hcp Co was studied in r²SCAN (remark: without LO-TO splitting), where its top optical phonon equals 120 cm-1.
SrKCO3F in P-6m2, hexagonal (+3% biaxial strain in the (11-20) plane, other dimensions held) was studied in GGA-PBE, where its mean distance to the nearest neighbour equals 1.881 Å, its shortest distance from C to its first shell of neighbours equals 1.304 Å and its longest distance from C to its first shell of neighbours equals 1.308 Å.
Within r²SCAN, AgPdRb2F6 in I4/mmm, tetragonal (-3% uniaxial strain along [001]) is found to have a volume of 16.2 Å³/atom.
Within DFT-LDA, NbPtTe4 in P2/m (on the lattice of VPtTe4) is found to have a density of states within about 0.2 eV of the Fermi level of 0.651 states/eV per atom.
Within HSE06@PBE, Li7TaO6 in R3 (-0.5% uniaxial strain along [0001]) is found to have a calculated smallest direct gap of 6.741 eV.
Within DFT-LDA, ordered ZnS0.4Se0.4Te0.2 in Imm2, orthorhombic (remark: doubtful) is found to have a hole mass (harmonic mean over directions) of 0.396 m_e.
Within GGA-PBE, Cu5Mn in P2/m, monoclinic (+2.25% uniaxial strain along [001], other dimensions held) is found to have a net moment of 0.61 μB/atom.
Within r²SCAN, BiNb2TaO10 in Amm2, orthorhombic is found to have a volume of 17.6 Å³/atom.
NiCo3Fe4 in P4/mmm, tetragonal was studied in MACE-MPA-0 (machine-learned potential) (remark: without LO-TO splitting), where its top optical phonon equals 263 cm-1.
ordered In0.25Al0.75N in P3m1, trigonal (+2% biaxial strain in the (0001) plane) was studied in HSE06@PBE, where its calculated smallest direct gap equals 2.443 eV.
PbZrBa2O6 in Fm-3m, cubic was studied in optB88-vdW (remark: without LO-TO splitting), where its top optical phonon equals 733 cm-1.
Within r²SCAN+rVV10, MoSnSe2S2 in P3m1, trigonal is found to have a density of states at the Fermi level of 0.217 states/eV per atom.
NiCuPt in F-43m, cubic was studied in GGA-PBEsol, where its net moment equals 0.32 μB/atom.
AlBN2 in Pmm2, orthorhombic was studied in MACE-MPA-0+D3(BJ) (machine-learned potential) (remark: doubtful: it relaxed to a cell whose proportions differ from the given one's by over 8%), where its energy of formation equals -0.90 eV/atom.
Within GGA-PBE, GeO2 in I-4m2, tetragonal (+2% biaxial strain in the (100) plane) is found to have an energy relative to the unstrained cell of 1.667 meV/atom and a mean in-plane stress, positive in tension of 0.897 GPa.
CdLa2Si in Amm2, orthorhombic was studied in RPBE (remark: doubtful: the average over energy may be far from the value at the Fermi level itself, and can even change the other way), where its density of states within about 0.2 eV of the Fermi level equals 1.113 states/eV per atom.
Within PET-OMat-S+D3(BJ) (machine-learned potential), ScAuCl4 in C2/m, monoclinic is found to have an energy of formation of -1.56 eV/atom.
Within PW91, LiAsCr4O8 in Imm2, orthorhombic (remark: doubtful) is found to have a hole mass (harmonic mean over directions) of 1.981 m_e.
Within WC, NbVO4 in Cmmm, orthorhombic is found to have a density of states within about 0.2 eV of the Fermi level of 0.543 states/eV per atom, a spin polarisation near the Fermi level of 82.75 % and a largest spin moment on one atom of 1.379 μB.
Measurements on GaN (P63mc) find a band gap of 3.39 eV (bulk). Within HSE, NaCl-type GaN is found to have a calculated smallest direct gap of 4.096 eV.
Within GGA-PBEsol, Al2GaIn3Sb6 in Cm, monoclinic (+1.6% biaxial strain in the (100) plane) is found to have a lattice constant a of 14.79 Å, a lattice constant b of 4.556 Å, a lattice constant c of 12.85 Å, a density of 5.107 g/cm³, a mean distance to the nearest neighbour of 2.713 Å and a shortest distance from Ga to its first shell of neighbours of 2.659 Å.
HfCu in P-6m2 was studied in SCAN, where its energy of formation equals 0.18 eV/atom.
In the lab, WN (P-6m2) shows a volume of 10.23 Å³/atom (diffraction). Within GGA-PBE, WN in P6_3mc, hexagonal is found to have a volume of 11.8 Å³/atom.
Within PET-OMAD-S (machine-learned potential), ordered In0.75Ga0.25As0.5P0.5 in R3m, rhombohedral is found to have an energy of formation of -0.21 eV/atom.
Within GGA-PBE, In2GaAsSb2 in P3m1, trigonal is found to have a lowest optical phonon at the zone centre (negative if imaginary) of 34.09 cm⁻¹.
Within PBE+U, Fe2HgN2O8 in Fddd is found to have a volume of 11.5 Å³/atom.
InBN2 in R32, rhombohedral (at 12 GPa) was studied in DFT-LDA, where its density of states within about 0.4 eV of the Fermi level equals 0.118 states/eV per atom.
Within GGA-PBEsol, an atomically thin sheet of ReMoS2Te2 is found to have a lattice constant a of 3.236 Å, a lattice constant b of 5.725 Å, a mean distance to the nearest neighbour of 2.480 Å and a height between the outermost atoms of 3.607 Å.
In experiments on Fe (Im-3m), the saturation moment per atom is 2.2 μB (bulk). Within GGA-PBEsol, bcc Fe in Im-3m, cubic is found to have a net moment of 2.09 μB/atom.
AlSc2N3 in Immm, orthorhombic was studied in GGA-PBE, where its volume equals 10.6 Å³/atom.
WVC2 in Pmm2, orthorhombic (-4.5% biaxial strain in the (001) plane) was studied in GGA-PBEsol, where its volume equals 9.1 Å³/atom.
Ga4Al4P7As in P3m1 (+1% uniaxial strain along [0001], other dimensions held) was studied in GLLB-SC, where its hole mass (harmonic mean over directions) equals 0.307 m_e.